Calculated properties

[r2SCAN+SOC] N2 Ti1 W1 [P3m1, No. 156], Ti(W)[0] defect (site 1 of 2), 32-atom cell: density of states within about 0.4 eV of the Fermi level = 0.529 states/eV per atom
[DFT-HSE06] Ru4 Sc1 Zr3(10-10) surface [R-3m, No. 166], 5.3 Å film: calculated band gap = 0.00 eV
[r2SCAN-L] In1 Mg2 Pd9 [P4/mmm, No. 123]: density of states within about 0.4 eV of the Fermi level = 0.825 states/eV per atom
[DFT-PBEsol] Co8Sn [I4/mmm], (100) surface, 11.3 Å film: work function = 4.42 eV
[DFT (LDA)] CuAgN2C2O2 [P-1] (remark: doubtful: it includes the strain energy of another functional's geometry): energy of mixing from AgNCO and CuNCO in the Cmcm structure = -3.089 meV/atom
[DFT-PBEsol] ordered Ga₀.₈₇₅Al₀.₁₂₅P [Pm, No. 6], Vac(Ga)[0] defect (site 1 of 5), 32-atom cell, from the pure elements (remark: doubtful): formation energy = 4.38 eV
[DFT-HSE06] Ni1 Ru1 Sc2 [Fm-3m, No. 225] (remark: doubtful: it includes the strain energy of another functional's geometry): formation energy = -0.68 eV per atom
[DFT-r2SCAN] Sc2Te [I4/mmm]: lattice constant a = 4.109 Å, lattice constant c = 16.09 Å
[DFT-r2SCAN] Mo1 O3 Y1(100) surface [Pnma, No. 62], 8.8 Å film (remark: not the ground state): magnetic moment = 0.60 μB per atom
[SevenNet-0 (machine-learned potential)] Al5 In1 [P4/mmm, No. 123]: lowest optical phonon at the zone centre (negative if imaginary) = 13.20 cm⁻¹
[DFT-PBEsol] Ag4 Pt7(001) surface [C2/m, No. 12], 20.1 Å film: density of states within about 0.2 eV of the Fermi level = 0.853 states/eV per atom
[DFT-PBEsol] Ge6 Mo2 W1(010) surface [Immm, No. 71], 12.3 Å film: calculated band gap = 0.00 eV
[r2SCAN+rVV10] F6 Ir1 K1(11-20) surface [R-3m, No. 166], 11.4 Å film: surface energy = 0.20 J/m²
[HSE12s] NiAs-type MgTe(11-20) surface, 6.3 Å film: electron affinity = 4.36 eV
[EV93] Fe5 Ni2 Pd1 Pt2(110) surface [P4/mmm, No. 123], 7.4 Å film: work function = 4.16 eV
[DFT-r2SCAN] Sr2PdTeO6 [C2/m]: formation energy = -1.98 eV per atom
[HISS] Cl3 Hg1 Tl1(001) surface [Pnma, No. 62], 13.9 Å film: ionization energy = 7.30 eV
[DFT (LDA)] Ag4 B4 S1 Se6 Te1 [P1, No. 1]: electron effective mass = 0.22 electron masses
[DFT-HSE06] I12 Ni1 Sc7 [R-3, No. 148], I(Sc)[0] defect (6-fold site), 40-atom cell: calculated widest gap near the Fermi level = 0.810 eV, calculated gap between filled and empty levels = 0.810 eV, net spin moment of the cell = 2 μB, largest spin moment on one atom = 0.154 μB
[r2SCAN+SOC] C4 Nb3 Sc1 Y1 [Cm, No. 8] (remark: doubtful: it includes the strain energy of another functional's geometry): energy of mixing from Sc2Nb3C4 and Y2Nb3C4 in the C2/m structure = 11.25 meV/atom
[optB88-vdW] Ba1 P1 Pd1(11-20) surface [P-6m2, No. 187], 8.3 Å film (remark: doubtful: it includes the strain energy of another functional's geometry): surface energy = 0.93 J/m²
[DFT-r2SCAN] Ge1 Mn5(100) surface [Cmmm, No. 65], 5.6 Å film: density of states within about 0.2 eV of the Fermi level = 0.756 states/eV per atom, spin polarisation near the Fermi level = -20.45 %, largest spin moment on one atom = 3.648 μB
[DFT-PBEsol] Ba1 I1 Te1(010) surface [Immm, No. 71], 13.0 Å film: surface energy = 0.13 J/m²
[DFT-PBEsol] I1 Mn1 O6 Rb1 [P312, No. 149], Vac(O)[0] defect, 27-atom cell: net spin moment of the cell = 9 μB, largest spin moment on one atom = 2.258 μB
[DFT (LDA)] P1 S2 Se1 Zn1 [C2/m, No. 12], nanosheet, 1 layer: electron affinity = 4.21 eV
[DFT-HSE06] Au1 Ga1 Ti1 Zn1 [P-1, No. 2]: volume = 15.8 Å³ per atom
[DFT-HSE06] Co1 Cs2 F1 S2 [P-3m1, No. 164]: volume = 22.1 Å³ per atom
[MACE-MPA-0 (machine-learned potential)] Ag1 Pd2 Se4 [Fd-3m, No. 227], Ag(Pd)[0] defect, 56-atom cell, from the pure elements: formation energy = 1.11 eV
[DFT-HSE06] Ag2 Br6 Ge1 Sn1 [R3, No. 146], Hᵢ[0] defect, 40-atom cell: calculated widest gap near the Fermi level = 2.178 eV, calculated gap between filled and empty levels = 0.000 eV
[DFT-PBEsol] Cd5HgSe3Te3 [P3m1], neutral Te vacancy (site 3 of 3), 36-atom cell: calculated gap between filled and empty levels = 0.086 eV
[DFT-PBEsol] Ge1 Ir1 Ta1 [P-43m, No. 215]: calculated band gap = 0.00 eV; vs expt.: Ge1 Ir1 Ta1 (cubic half-Heusler (LiAlSi-type), F-43m): band gap = 1.64 eV (ceramic, 300 K, UV-vis diffuse reflectance)
[BEEF-vdW] CdSnAs2 [P-4m2], neutral Cd vacancy, 32-atom cell, from the pure elements (remark: doubtful): formation energy = 1.56 eV